Within DFT (LDA), TiRhPdCu [Pmmm] is found to have a near-Fermi-level density of states (DOS, window half-width ≈ 0.2 eV) of 0.234 states/eV per atom and a mean carrier speed at the Fermi energy of 3.529 10⁵ m/s. Within DFT (LDA), Sc2GeTe [R3m] is found to have an E_f of -1.0 eV/atom. Cs3RbAu2Sb2 [Pm, #6] was studied in MACE-MPA-0 (machine-learned potential), where its average volume per atom equals 42 Å³ per atom. When unstrained C (Fd-3m) is measured, the volume is 5.67 Å³/atom (313 K, diffraction). Within DFT (LDA), C [Fd-3m] (-1.5% biaxial strain in the (110) plane) is found to have an average volume per atom of 5 Å³ per atom. Sr2ScO3Cl [P4/nmm, #129] (-1.5% uniaxial strain parallel to [110]) was studied in DFT-PBEsol, where its average volume per atom equals 16 Å³ per atom. Within rVV10, CoAsO4 [C2/m, #12] (6 GPa) is found to have a calculated direct gap Eg,dir of 1.247 eV. Within DFT-PBEsol, V2CuSi [P4/mmm, #123] is found to have a min. optical phonon freq. at Γ (imag. as negative) of 173.1 cm^-1. V8Pd [I4/mmm, #139] was studied in DFT-r2SCAN, where its E_f equals -0.1 eV/atom.